In the lab, NiB (Cmcm) shows a formation enthalpy of -46 kJ/mol (quoted from thermochemical reference data). Calculations on NiB (P42/nmc) with DFT-r2SCAN yield a formation energy per atom of -0.24 eV atom⁻¹.

Calculations on orthorhombic Pd$_6$B (Fddd, #70) with DFT-r2SCAN yield a formation energy per atom of -0.20 eV atom⁻¹.

Calculations on tetragonal Pd$_{29}$Se$_4$ (P4mm, #99) with r2SCAN+rVV10 yield a formation energy per atom of -0.07 eV atom⁻¹.

With r2SCAN+rVV10, we obtain for rhombohedral LiZn$_2$PSe (R3m, #160) a formation energy per atom of -0.70 eV atom⁻¹.

With r2SCAN+rVV10, we obtain for rhombohedral NaLi$_2$Sr$_8$Cu$_2$Si$_4$Cl$_5$ (R$\bar{3}$m, #166) a formation energy per atom of -1.27 eV atom⁻¹.

With DFT-r2SCAN, we obtain for orthorhombic lithium nickel vanadate (Imma, #74) a formation energy per atom of -2.20 eV atom⁻¹.

Experiment gives Si2ON2 (sinoite, Cmc21) a formation enthalpy of -887.5 kJ/mol (298.15 K). With DFT-r2SCAN, we obtain for Si2ON2 (Aea2) a formation energy per atom of -1.82 eV atom⁻¹.

Calculations on tetragonal LuCoSi (P4/nmm, #129) with DFT-r2SCAN yield a formation energy per atom of -0.71 eV atom⁻¹.